Calculated properties

CaMg$_3$P$_2$N$_6$ in P1 by PET-OMat-S (machine-learned potential) => volume per atom 12 Å^3/atom
AuInS$_2$ in R$\bar{3}$m, +1% uniaxial strain parallel to [0001] by r²SCAN => volume per atom 24 Å^3/atom
SrCaRu$_4$P$_4$ in Cmmm by LDA => volume per atom 16 Å^3/atom
BaPbI in R$\bar{3}$m, +2% uniaxial strain parallel to [11$\bar{2}$0] by MACE-MPA-0+D3(BJ) (machine-learned potential) => volume per atom 43 Å^3/atom
Ga$_5$PBi$_3$Sb in Imm2 by HSE06 => volume per atom 29 Å^3/atom
MnRuP4 in P2/m by r²SCAN (remark: doubtful) => volume per atom 14 Å^3/atom
CaMg2S3 in Immm by r²SCAN => volume per atom 19 Å^3/atom
ScCuGe in P-62m by r²SCAN => volume per atom 16 Å^3/atom
Al$_2$SeS in P2/m by LDA => volume per atom 22 Å^3/atom
SrGaAlSe4 in P4/nbm by PBEsol+D3 => volume per atom 26 Å^3/atom
Zn$_4$S$_3$Te in Amm2 by r²SCAN => volume per atom 22 Å^3/atom
Bi$_2$S$_2$Se in Immm by r²SCAN => volume per atom 30 Å^3/atom
NbRhNi in I4mm by r²SCAN => volume per atom 14 Å^3/atom
Ga$_6$AlN$_7$ in I$\bar{4}$m2 by r²SCAN => volume per atom 11 Å^3/atom
Zr6MoSn in Pm-3 by PET-MAD-S 1.6 (machine-learned potential) => volume per atom 22 Å^3/atom
Nb$_3$Pd$_2$ in I4/mmm, -1.5% isotropic strain within the (001) plane by PBEsol => volume per atom 16 Å^3/atom
η-AuSn$_4$ in Ccce by MACE-MPA-0 (machine-learned potential) => volume per atom 26 Å^3/atom; vs observed: AuSn4 (Aea2): volume 24.84 Å³/atom (diffraction)
LiAuAs$_2$ in C2/m by SevenNet-0 (machine-learned potential) => volume per atom 22 Å^3/atom
NaCd$_2$GaO$_4$ in I$\bar{4}$2m by r²SCAN => volume per atom 15 Å^3/atom
Ba$_2$SrCa$_7$Zn$_2$ in I4mm by r²SCAN => volume per atom 41 Å^3/atom
BaNiF6 in R-3m, +1% uniaxial strain along [1-100] by SevenNet-0+D3(BJ) (machine-learned potential) => volume per atom 14 Å^3/atom
Sc$_4$C$_2$SSe in P$\bar{6}$m2 by PET-OMAD-S (machine-learned potential) => volume per atom 15 Å^3/atom
CaMgNb$_2$B$_8$ in Immm by r²SCAN => volume per atom 10 Å^3/atom
Ga$_2$SbTeSe$_3$ in Cm by PBEsol => volume per atom 26 Å^3/atom
NaAlTe$_2$ in P$\bar{4}$m2 by PBEsol => volume per atom 34 Å^3/atom
TiCoAl$_2$ in Cmmm by PBEsol (remark: doubtful: it relaxed to a cell whose proportions differ from the given one's by over 8%) => volume per atom 13 Å^3/atom
YScGe$_2$O$_7$ in C2 by MACE-MPA-0+D3(BJ) (machine-learned potential) => volume per atom 13 Å^3/atom
Ru$_2$CuAl in P4/mmm by PBEsol => volume per atom 13 Å^3/atom
NaTl$_2$AlF$_6$ in Fm$\bar{3}$m by SevenNet-l3i5 (machine-learned potential) => volume per atom 15 Å^3/atom
Au$_3$Pd$_2$In in P$\bar{6}$m2 by AM05 => volume per atom 17 Å^3/atom
Cd3Hg2Te5 in R3m by WC => volume per atom 35 Å^3/atom
InGaSe2 in P3m1, at 1 GPa by r2SCAN+D4 => volume per atom 26 Å^3/atom